Computed values

Q: What does BEEF-vdW give for Al4Ga3InSe8 (space group P3m1, trigonal)?
A: The calculated band gap is 1.07 eV.

Q: What does BLYP give for AlAg3S4 (space group I-42m, tetragonal) (in the Cu3AlS4 lattice)?
A: The calculated band gap is 0.00 eV.

Q: What does HSE06 give for SnCdPb2Se2S2 (space group Pm, monoclinic)?
A: The calculated band gap is 0.00 eV.

Task: estimate the PBEsol result for B1 ScN (+0.75% (110) biaxial strain).
Answer: calculated band gap 0.00 eV
Experiment gives unstrained ScN (Fm-3m) a band gap of 0.9 eV.

Q: What does PBEsol give for Ni4MnFe2 (space group Imm2, orthorhombic) (remark: doubtful)?
A: The calculated band gap is 0.00 eV.

Task: estimate the PBEsol result for AlGa3Zn2O8 (space group R-3m, rhombohedral).
Answer: calculated band gap 2.79 eV

Q: What does vdW-DF-C09 give for AlPt8 (space group I4/mmm, tetragonal) (under uniaxial strain of -3% in the [001] direction)?
A: The calculated band gap is 0.00 eV.

Q: What does HSE06 give for CdZn3Mg4Te8 (space group C2, monoclinic)?
A: The calculated band gap is 2.58 eV.

Q: What does HSE06 give for VTaGe (space group Imma, orthorhombic) (under uniaxial strain of -1.6% in the [100] direction)?
A: The calculated band gap is 0.00 eV.

Task: estimate the HSE12+SOC result for Sn2PdLa (space group Cmcm, orthorhombic).
Answer: calculated band gap 0.00 eV

Q: What does BEEF-vdW give for BeS (space group P4_2/mnm, tetragonal)?
A: The calculated band gap is 3.59 eV.
In experiments on BeS (F-43m), the band gap is 5.5 eV.

Q: What does HSE06 give for BiSn4In4Sb3 (space group Cm, monoclinic)?
A: The calculated band gap is 0.00 eV.

Task: estimate the r2SCAN result for ZnCdBeSe3 (space group Imm2, orthorhombic) (under uniaxial strain of -3.6% in the [010] direction).
Answer: calculated band gap 1.77 eV

Q: What does PBEsol+DMFT give for Ru5CoNi2 (space group I4/mmm) (at 8 GPa)?
A: The calculated band gap is 0.00 eV.

Task: estimate the HISS result for Cu4Sc3 (space group I4/mmm, tetragonal) (-0.8% (001) biaxial strain).
Answer: calculated band gap 0.00 eV

Task: estimate the PBEsol result for In3MgEu4 (space group R-3m, rhombohedral).
Answer: calculated band gap 0.00 eV

Task: estimate the DSH result for C18H12Br4 (space group P-1, triclinic) (under 6 GPa pressure) (remark: doubtful: the k-mesh, or the interpolation on it, may be too coarse).
Answer: calculated band gap 2.04 eV

Q: What does r2SCAN give for gamma′-AlNi3 (-2% (001) biaxial strain)?
A: The calculated band gap is 0.00 eV.
As measured, unstrained AlNi3 (Cu3Au type, Pm-3m) has a band gap of 0 eV (a metal, no gap).

Task: estimate the GW (G0W0 from PBEsol) result for Bi7PS12 (space group Pm).
Answer: calculated band gap 1.18 eV

Task: estimate the HSE06 result for CuAu-ordered InCuS2 (space group P-4m2, tetragonal) (under uniaxial strain of +0.5% in the [110] direction).
Answer: calculated band gap 1.24 eV
As measured, unstrained InCuS2 (I-42d) has a band gap of 1.5 eV (optical absorption and thermoreflectance).

Task: estimate the HSE06@PBE result for SnZrSe2S2 (space group P-4, tetragonal) (+2.4% (110) biaxial strain).
Answer: calculated band gap 1.99 eV

Q: What does HLE17 give for Mg4Sc6HfZr (space group I4/mmm) (+2% biaxial strain in the (001) plane)?
A: The calculated band gap is 0.00 eV.

Q: What does BEEF-vdW give for BiPtSe (space group Pmn2_1, orthorhombic)?
A: The calculated band gap is 0.00 eV.
Experiment gives BiPtSe (pyrite type) a band gap of 0 eV (a metal, no gap).

Q: What does PBEsol give for Ta5Sb (space group P2/m, monoclinic)?
A: The calculated band gap is 0.00 eV.